We ran GFN1-xTB (tight binding) on AgCuCl2 (R3m) and found that its elastic stiffness c33 is 76.93 GPa and its elastic stiffness c44 is 6.10 GPa.

When rhombohedral CsTlPtCl3Br3 (R3m, no. 160) is calculated with r2SCAN, the elastic stiffness c33 is 27.10 GPa and the elastic stiffness c44 is 5.48 GPa.

We ran PBEsol on InGaP2 (P3m1) and found that its elastic stiffness c33 is 159.9 GPa, its elastic stiffness c44 is 32.49 GPa, its Poisson's ratio (Voigt–Reuss–Hill average) is 0.272, its empirically estimated Vickers hardness is 5.949 GPa, its longitudinal wave speed cL in a polycrystal is 5.278 km/s and its polycrystalline transverse sound velocity is 2.955 km/s.

We ran PBEsol on trigonal MoTa2 (P-3m1, no. 164) and found that its elastic stiffness c33 is 285.1 GPa, its elastic stiffness c44 is 83.63 GPa, its Poisson's ratio (Voigt–Reuss–Hill average) is 0.368, its longitudinal wave speed cL in a polycrystal is 4.594 km/s, its polycrystalline transverse sound velocity is 2.099 km/s and its Debye temperature (elastic) is 274.9 K.

When tetragonal BaCaZr2O6 (P4/mmm, no. 123) (same cell size and shape as BaSrZr2O6) is calculated with PBEsol, the elastic stiffness c33 is 317.3 GPa and the elastic stiffness c44 is 50.99 GPa.

We ran PBE on wurtzite BeTe (P63mc) and found that its elastic stiffness c33 is 131.8 GPa and its elastic stiffness c44 is 33.39 GPa.

When Pb3SSe2 (P-3m1) is calculated with PBE, the elastic stiffness c33 is 73.65 GPa, the elastic stiffness c44 is 42.00 GPa, the Poisson's ratio (Voigt–Reuss–Hill average) is 0.256, the longitudinal wave speed cL in a polycrystal is 3.372 km/s, the polycrystalline transverse sound velocity is 1.930 km/s and the Debye temperature (elastic) is 207.4 K.

When cristobalite-type boron arsenate is calculated with PBEsol, the elastic stiffness c33 is 105.5 GPa, the elastic stiffness c44 is 48.16 GPa, the Poisson's ratio (Voigt–Reuss–Hill average) is 0.190, the longitudinal wave speed cL in a polycrystal is 5.454 km/s, the polycrystalline transverse sound velocity is 3.376 km/s and the Debye temperature (elastic) is 489.5 K.

When trigonal In2BP3 (P3m1, no. 156) is calculated with PBEsol, the elastic stiffness c33 is 194.8 GPa and the elastic stiffness c44 is 33.67 GPa.

We ran GFN1-xTB (tight binding) on tetragonal ordered Si0.5Ge0.5 (I-4m2, no. 119) and found that its elastic stiffness c33 is 116.0 GPa, its elastic stiffness c44 is 47.79 GPa, its Poisson's ratio (Voigt–Reuss–Hill average) is 0.285, its empirically estimated Vickers hardness is 5.970 GPa, its longitudinal wave speed cL in a polycrystal is 6.023 km/s and its polycrystalline transverse sound velocity is 3.301 km/s.

When tetragonal SrPdO2 (P4/mmm, no. 123) is calculated with PBE, the elastic stiffness c33 is 131.4 GPa, the elastic stiffness c44 is 34.78 GPa, the Poisson's ratio (Voigt–Reuss–Hill average) is 0.288, the longitudinal wave speed cL in a polycrystal is 5.242 km/s, the polycrystalline transverse sound velocity is 2.860 km/s and the Debye temperature (elastic) is 386.6 K.

We ran PBE on hexagonal gallium monophosphide and found that its elastic stiffness c33 is 174.0 GPa, its elastic stiffness c44 is 41.13 GPa, its Poisson's ratio (Voigt–Reuss–Hill average) is 0.231, its empirically estimated Vickers hardness is 7.567 GPa, its longitudinal wave speed cL in a polycrystal is 5.984 km/s and its polycrystalline transverse sound velocity is 3.538 km/s. Experimentally, GaP (F-43m) has a Poisson's ratio of 0.31 (single crystal), a nanoindentation hardness of 10.9 GPa (load 0.01 N), a longitudinal speed of sound of 6.33 km/s and a transverse speed of sound of 3.75 km/s.

When trigonal Zn6Se5Te (P3m1, no. 156) is calculated with PBEsol, the elastic stiffness c33 is 119.4 GPa, the elastic stiffness c44 is 22.44 GPa, the Poisson's ratio (Voigt–Reuss–Hill average) is 0.308, the longitudinal wave speed cL in a polycrystal is 4.237 km/s, the polycrystalline transverse sound velocity is 2.233 km/s and the Debye temperature (elastic) is 260.4 K.

When rhombohedral ordered In0.5Ga0.5Se (R3m, no. 160) is calculated with PBE+D3, the elastic stiffness c33 is 40.59 GPa, the elastic stiffness c44 is 11.09 GPa and the Poisson's ratio (Voigt–Reuss–Hill average) is 0.252.

We ran PBE+D3 on rhombohedral Mg2PBr (R3m, no. 160) and found that its elastic stiffness c33 is 35.05 GPa and its elastic stiffness c44 is 6.19 GPa.

We ran PBEsol on tetragonal CuInSn2P4 (I-4, no. 82) and found that its elastic stiffness c33 is 108.0 GPa and its elastic stiffness c44 is 50.00 GPa.